Computed values

Calculations on a neutral Si vacancy in Ti2SiAs3 (P-4m2) (24-atom cell, from the pure elements) with r2SCAN-L (remark: doubtful: it includes the strain energy of another functional's geometry) yield a formation energy of -0.5 eV.
With HSE06, we obtain for barium indium oxide (Ba2In2O5) (C2/m) a volume of 17 Å^3/atom. As measured, Ba2In2O5 (Ima2) has a volume of 16.97 Å³/atom (diffraction).
With HSEsol, we obtain for the (10-11) surface of In2Te3 (R-3c) (6.1 Å film) (remark: doubtful: this k-mesh is coarse for a metal) a CBM depth below vacuum of 4.5 eV.
Calculations on Au2SbTe (R-3m) with r²SCAN yield an average DOS within approximately ±0.2 eV of the Fermi level of 0.517 states/eV per atom and a ⟨v_F⟩ of 9.319 10⁵ m/s.
Calculations on a (110)-oriented surface of MgPtNiAl intermetallic (F-43m) (film 12.8 angstroms in thickness) with PBEsol yield a vacuum work function of 4.4 eV.
With HSE06, we obtain for a (11-20)-oriented surface of magnesium lead tin sulfide (Mg2Pb2SnS5) (R-3m) (film 7.9 angstroms in thickness) a computed lowest direct band-gap energy E_dir of 2.284 eV.
Calculations on P substituting for Cu in chalcopyrite CuBSe2 (I-42d) (1 in 8) with DD-r2SCANH yield a computed energy gap between occupied and unoccupied states of 1.573 eV.
Calculations on Ta4Mo2Zn3Ga intermetallic (Amm2) with AM05 (remark: doubtful: it includes the strain energy of another functional's geometry) yield an enthalpy of formation of 0.0 eV per atom.
With HSE06, we obtain for a neutral zirconium vacancy (V_{Zr}) in HfZrAg intermetallic (P4/nmm) (24-site supercell) an average DOS within approximately ±0.4 eV of the Fermi level of 0.753 states/eV per atom.
With r²SCAN, we obtain for Te substituting for P in MgNiP (P63/mmc) (1 in 8) a substitution energy of 1.2 eV.
With HSE06, we obtain for a (101)-oriented surface of K2SCl4Br2 (I4/m) (film 11.3 angstroms in thickness) a VBM depth below vacuum of 6.7 eV.
Calculations on the (110) surface of FeIrCo4 (Pmmm) (4.1 Å film) with HSEsol (remark: not the ground state) yield a net magnetic moment μ of 1.9 μ_B/atom.